Simulation summary

With DFT-PBEsol, we obtain for monoclinic AsSSbTe2 in Cm, no. 8 an E_form of 0.04 eV/atom.
With TASK, we obtain for orthorhombic Ag3BrI2 in Imm2, no. 44 a CBM effective mass of 0.26 mₑ.
With DFT-HSE06, we obtain for trigonal Co2PdPt in P3m1, no. 156 a total magnetic moment per atom of 1.14 μB/atom.
Calculations on ScAuIn5 in P4/mmm (-3% uniaxial strain along [001]) with DFT (LDA) yield a mean density of states in a window of roughly ±0.2 eV centred on EF of 0.465 states/eV per atom.
With DFT-HSE06, we obtain for K4WO5 in I4 (-1% biaxial strain in the (110) plane) a CBM effective mass of 0.71 mₑ.
With DFT-HSE06, we obtain for tetragonal Ac2AlCrO6 in P4/mmm, no. 123 (remark: not the ground state) a total magnetic moment per atom of 0.30 μB/atom.
With DFT-r2SCAN, we obtain for orthorhombic Co2Mn3Ni2Pt in Fmm2, no. 42 (+2.4% equibiaxial strain in (001)) (remark: doubtful: it relaxed to a cell whose proportions differ from the given one's by over 8%) a volume per atom of 12.9 A^3/atom.
Calculations on AlB2NSb2 in P3m1 with PET-MAD-S 1.6 (machine-learned potential) yield an E_form of -0.03 eV/atom.
Calculations on hexagonal ClHOSr in P6_3mc, no. 186 with DFT-HSE06 yield a cell parameter a of 4.161 Å, a c of 10.03 Å, a ρ of 3.094 g/cc, an average nearest-neighbor distance of 1.816 Å, a minimum first-shell distance around H of 0.966 Å and a distance from hydrogen to the furthest atom in its first coordination sphere of 0.966 Å.
Calculations on orthorhombic CuIn2NaSe4 in Aem2, no. 39 with DFT-r2SCAN (remark: doubtful: the gap is so narrow that the bands may be inverted) yield a reciprocal of the direction-averaged inverse hole effective mass of 1.016 mₑ.
With DFT-PBEsol, we obtain for hexagonal RaO (radium oxide) in P6_3/mmc, no. 194 a strong optical absorption onset E_onset at 10 μm⁻¹ of 3.349 eV, an optical reflectance for 589 nm light of 17.33 %, a refractive index at 589 nm of 2.426, an imaginary refractive index (589 nm) of 0.003, a refractive index at 193 nm of 1.861 and an imaginary refractive index (193 nm) of 1.327.
With DFT-PBEsol, we obtain for tetragonal HfO8Zr3 in I-42m, no. 121 ((100) biaxial strain, ε∥ = +1.5%, ε⊥ = 0) an optical transition energy (median) of 7.987 eV, a strain energy of 6.277 meV per atom and a mean in-plane stress (negative in compression) of 6.312 GPa.
With GW (G₀W₀@PBEsol), we obtain for monoclinic BaCa4P4Sr in C2/m, no. 12 a theoretical bandgap energy of 2.40 eV.
Calculations on rhombohedral AlIn3O8Zn2 in R-3m, no. 166 with DFT-PBEsol yield an E_form of -1.83 eV/atom.
With DFT-r2SCAN, we obtain for trigonal BaSi2 in P-3m1 an E_form of -0.42 eV/atom. In the lab, BaSi2 (Pnma) shows a formation enthalpy of -140 kJ/mol (powder, Knudsen effusion vapour pressures).
Calculations on rhombohedral AgBiSeTe in R-3m, no. 166 with BLYP yield a CBM effective mass of 0.14 mₑ.
With DFT-PBEsol, we obtain for Ga2NSb in P3m1 (+1.5% shear strain between [1-100] and [0001]) a theoretical bandgap energy of 0.00 eV.
Calculations on rock-salt cadmium oxide with rev-vdW-DF2 yield a volume per atom of 13.3 A^3/atom. Measurements on it find a volume of 12.95 Å³/atom (diffraction).
With DFT-HSE06, we obtain for trigonal AsBiHg3Na2Rb in P3m1, no. 156 a mean density of states in a window of roughly ±0.2 eV centred on EF of 0.270 states/eV per atom.
Calculations on tetragonal Nb2Se in P4/nmm, no. 129 (-1% equibiaxial strain in (001)) with GFN1-xTB (tight binding) (remark: doubtful: it relaxed to a cell whose proportions differ from the given one's by over 8%) yield a mean density of states in a window of roughly ±0.2 eV centred on EF of 1.208 states/eV per atom, a strain energy of 1.328 meV per atom and a mean in-plane stress (negative in compression) of -1.407 GPa.
With SOGGA, we obtain for orthorhombic LiGaS2 (lithium thiogallate) in Amm2, no. 38 a volume per atom of 19.4 A^3/atom. When LiGaS2 (Pna21) is measured, the volume is 19.90 Å³/atom (diffraction).
With DFT-HSE06, we obtain for rhombohedral Au4CaP2 in R-3m, no. 166 a mean density of states in a window of roughly ±0.2 eV centred on EF of 0.103 states/eV per atom.
Calculations on ScPt5Sb in P4/mmm with DFT-PBEsol yield a volume per atom of 17.0 A^3/atom.
With DFT (LDA), we obtain for trigonal Li2SSnTe2 in P3m1, no. 156 a mean density of states in a window of roughly ±0.2 eV centred on EF of 0.510 states/eV per atom.
Calculations on Ti3Mo4 in I4/mmm with DFT-HSE06 yield a lowest Γ-point phonon frequency excluding acoustic modes (imaginary reported as negative) of 81.34 cm^-1.
With MACE-MPA-0 (machine-learned potential), we obtain for tetragonal O6TeY2 in I-42m, no. 121 an E_form of -2.47 eV/atom.
Calculations on IrMn in P4/mmm (+2.4% shear strain between [110] and [001]) with BLYP+SOC yield a total magnetic moment per atom of 0.00 μB/atom.
With DFT-HSE06, we obtain for Mg2InSbO6 in R3 (-2% uniaxial strain along [0001]) a strong optical absorption onset E_onset at 10 μm⁻¹ of 5.242 eV, an optical reflectance for 589 nm light of 8.405 %, a refractive index at 589 nm of 1.817, an imaginary refractive index (589 nm) of 0.000, a refractive index at 193 nm of 2.063 and an imaginary refractive index (193 nm) of 0.315.
With r2SCAN+SOC, we obtain for hexagonal NPbScTi in P6_3mc, no. 186 a mean density of states in a window of roughly ±0.4 eV centred on EF of 0.534 states/eV per atom.
Calculations on tetragonal Pb2STe2Zn in I4/mmm, no. 139 (at 4.5 GPa) with DFT-r2SCAN yield a theoretical bandgap energy of 0.00 eV.
With r2SCAN+rVV10, we obtain for TiIr in P4/mmm (+1.8% shear strain between [001] and [100]) a mean density of states in a window of roughly ±0.2 eV centred on EF of 0.873 states/eV per atom, a Fermi-surface average of vF of 4.503 10⁵ m/s, a strain energy of 1.226 meV per atom and a shear stress component of 1.499 GPa.
Calculations on monoclinic BaCaGeS4 in P2_1/m, no. 11 with DFT-r2SCAN yield a volume per atom of 25.7 A^3/atom.